Q: What does r²SCAN give for AlFeO$_3$ (space group R3c) (remark: not the ground state)?
A: The energy of formation is -2.46 eV per atom.

Q: What does PBE give for InAl$_2$P$_3$ (space group Cmc2$_1$) (under biaxial strain of -0.75% in the (001) plane)?
A: The lattice constant a is 11.86 Å, the lattice constant b is 6.852 Å, the lattice constant c is 6.566 Å, the density is 3.257 g/cm³, the mean distance to the nearest neighbour is 2.400 Å and the shortest distance from Al to its first shell of neighbours is 2.365 Å.

Task: estimate the optB88-vdW result for 3R-MoSSe (remark: doubtful: it includes the strain energy of another functional's geometry).
Answer: energy of formation -0.84 eV per atom

Q: What does MACE-MPA-0 (machine-learned potential) give for TaMnB4 (space group R3m) (+2% biaxial strain in the (0001) plane, other dimensions held)?
A: The energy relative to the unstrained cell is 13.93 meV/atom and the mean in-plane stress, positive in tension is 12.16 GPa.

Q: What does PET-OMAD-S (machine-learned potential) give for Ga$_2$AlBAs$_4$ (space group P3m1) ([1$\bar{1}$00] axis strained uniaxially by -4.5%) (remark: without LO-TO splitting)?
A: The top optical phonon is 602 cm⁻¹.

Q: What does HSE03 give for Sn$_2$SiGeO$_8$ (space group Imm2)?
A: The calculated smallest direct gap is 3.366 eV.

Task: estimate the HSEsol result for Ba3Zr2S7 (space group I4/mmm) (-1.6% biaxial strain in the (001) plane).
Answer: calculated smallest direct gap 1.471 eV
Experimentally, unstrained Ba3Zr2S7 (P42/mnm) has a band gap of 1.28 eV (single crystal, 295 K, photoluminescence peak).

Q: What does rev-vdW-DF2 give for ReMoSSe$_3$ (space group P3m1)?
A: The calculated band gap is 0.00 eV.